Computed values

At the r2SCAN level, FeB-type TiSi (Pnma) (-1% uniaxial strain along [010]) shows a theoretical VBM–CBM gap of 0.0 eV. Measurements on unstrained TiSi (Pnma) find a band gap of 0 eV (metallic, no gap).
According to PBEsol, an atomically thin sheet of ZnCdCl₄ has an electron effective mass of 0.45 m_e.
According to GFN1-xTB (tight binding), In2GaN3 (Cm) has a V/N of 16 Å³ per atom.
At the LDA level, Na₄PNF₂ (P3m1) shows a V/N of 15 Å³ per atom.
At the PBE level, SnZrSrBaO₆ (F4̄3m) shows a V/N of 15 Å³ per atom.
At the PBEsol level, L12 Au₃Pt (+0.5% uniaxial strain along [111]) shows a V/N of 17 Å³ per atom.
According to PET-OMat-S (machine-learned potential), a sheet of BiOBr has an average two-dimensional elastic modulus E2D of 82.05 N/m.
At the PBEsol level, Ag₃AsSe₃ (R3c) (+1.5% biaxial strain in the (0001) plane) shows a lattice parameter along the a axis of 11.51 Å, a lattice parameter c of 8.218 Å, a calculated density of 6.716 g/cm^3, an average nearest-neighbor distance of 2.504 Å, a minimum distance from Se to its nearest neighbors of 2.460 Å and a largest Se–ligand distance in the first coordination shell of 2.745 Å. As measured, unstrained Ag3AsSe3 (R3c) has a = 11.299, c = 8.759 Å (diffraction).
At the PBEsol level, Al₂TaSc (Pmn2₁) shows an electronic density of states near the Fermi level (within about 0.4 eV) of 0.656 states/eV per atom.
At the PBEsol level, GaN (+0.8% biaxial strain in the (11-20) plane) shows a V/N of 11 Å³ per atom. In experiments on unstrained GaN (P63mc), the volume is 11.52 Å³/atom (diffraction).
At the HSE06 level, Cr₂AgNaF₈ (Immm) shows a net magnetic moment μ of 0.5 μB per atom.
According to PET-OMAD-S (machine-learned potential), PbGe (P6₃mc) (+0.75% biaxial strain in the (11-20) plane) has a V/N of 32 Å³ per atom.